Calculated properties

PET-OMAD-S+D3(BJ) (machine-learned potential) gives Sc5In2GaN8 [Cm] a bulk modulus B0 of 206 GPa. rev-vdW-DF2 gives GeBi3SbTe7 [P3m1] a hole effective mass (harmonic mean over directions) of 0.074 m₀. PBEsol gives Ru4CSi3 [R3] a lowest zone-centre optic mode frequency (negative when imaginary) of 156.9 cm⁻¹. rigid-ion Morse (force field) gives Sn2SiGeO8 [Immm] a relative energy vs. Imm2 ordering of -19.82 meV/atom. Experimentally, FeAlO3 (orthorhombic, Pna21) has a saturation moment per atom of 0.08 μB (powder, approximate, spontaneous magnetization per Fe). PBEsol gives FeAlO3 [R32] (remark: not the ground state) a net magnetic moment μ of 0.9 μ_B/atom. When AlCu (C2/m) is measured, the volume is 14.03 Å³/atom (diffraction). PBE predicts that AlCu [R-3m] has a V/N of 14 Å³ per atom. As measured, Cu (Fm-3m) has a C44 of 75.4 GPa (single crystal, 298 K, adiabatic). optB86b-vdW gives Cu [Fm-3m] a C44 of 83.25 GPa. PET-OMat-S (machine-learned potential) predicts that InGa2BAs4 [P3m1] has a bulk modulus B0 of 64 GPa. WC gives ScH2F [P4/mmm] a calculated Eg of 2.1 eV. CHGNet 0.3.0 (machine-learned potential) predicts that ordered Ga0.2Al0.8P0.6As0.4 [Imm2] (under biaxial strain of +1% in the (001) plane) has a V/N of 22 Å³ per atom. r2SCAN predicts that CuPt-ordered In0.5Ga0.5Sb [R3m] (under biaxial strain of -1.5% in the (0001) plane) has an energy difference ΔE with respect to the unstrained lattice of 4.904 meV/atom and a mean in-plane stress σ∥ (positive = tensile) of -1.656 GPa. LDA gives ordered BaHf0.5Zr0.5O3 [Fm-3m] a hole effective mass (harmonic mean over directions) of 1.155 m₀. GFN1-xTB (tight binding) gives SnSi2Ge3 [P3m1] (-2% uniaxial strain along [0001]) an energy difference ΔE with respect to the unstrained lattice of 3.366 meV/atom and a σ (uniaxial, tension positive) of -2.164 GPa. Experimentally, Ge0.25Si0.75 (diamond-type random alloy, Fd-3m) has a highest zone-centre phonon of 502 cm⁻¹ (film, 300 K, Raman scattering). PBE predicts that ordered Ge0.25Si0.75 [P-4m2] (-4.5% equibiaxial strain in (001), other strain components zero) (remark: without LO-TO splitting) has an ω_max(Γ) of 523 cm⁻¹. r2SCAN predicts that CaF2 [Pnma] (-1% uniaxial strain along [010]) has a CBM effective mass of 0.76 m₀. RPBE predicts that Li4CuCoO4 [P2/m] has a net magnetic moment μ of 0.0 μ_B/atom.